| Compound | Space group | System | experimental value | Method | Result |
|---|---|---|---|---|---|
| Mg₂ZnS₃ | Cc, #9 | - | - | Boltzmann equation in r2SCAN | max/min LTC anisotropy at 300 K (DFT-r2SCAN + BTE) 1.20; κ_lat along the lowest-conductivity axis (T = 300 K, BTE, r²SCAN) 11.65 W/m·K; mean relative spectral width of the phonon modes at 300 K from Boltzmann transport theory at the r²SCAN level 0.87 %; average κL at 300 K (BTE, r2SCAN) 12.81 W/m·K; r2SCAN orientationally averaged lattice thermal conductivity κ_lat for 20 nm grains at 300 K 3.35 W/m·K |
| Ag₂ZnSiTeS₃ | Cm, #8 | temperature: 300 | - | HSE06 | lattice contribution to the thermal conductivity at 300 K, maximum over all directions (Boltzmann transport, HSE06) 1.12 W/m·K; average lattice thermal conductivity without isotope scattering at 300 K from the Boltzmann transport equation using HSE06 1.00 W/m·K; fractional four-phonon scattering rate Γ4/Γ_tot of heat-carrying phonons at 300 K from the HSE06 Boltzmann transport equation (BTE) 23.4 %; mean free path above which phonons carry half of the heat at 300 K (Boltzmann transport, HSE06) 23.9 nm; lattice thermal conductivity κa at 300 K (Boltzmann transport, HSE06 hybrid functional) 1.07 W/m·K; HSE06-BTE κl ∥ b at 300 K 1.12 W/m·K |
| MnFe8 | R-3 | (10-11) surface | - | r2SCAN | surface formation energy 2.33 J m-2 |
| NbNi₄ | Imma, #74 | - | - | r2SCAN | mass density 9.24 g/cc; ΔE vs. competing phases 58 meV per atom; atomization energy per atom 5.15 eV per atom; DOS at the Fermi level 0.39 per eV per atom |
| Tm₃Sb₅O₁₂ | I4̄3m, #217 | - | - | r2SCAN | heat of formation -2.45 eV per atom |
| Fe3Al2Ge | P63/mmc | - | - | r2SCAN | heat of formation -0.14 eV per atom |
| CdTeI | C2/m, #12 | - | - | r2SCAN | heat of formation -0.53 eV per atom |
| Ho2O3 | C2/m | - | Ho2O3 (Ia-3): shear modulus 65.5 GPa (extrapolated to zero porosity, at room temperature, by sonic resonance, on a polycrystal), Young's modulus 175 GPa | r2SCAN | modulus of rigidity 74 GPa; elastic modulus (E) 193 GPa |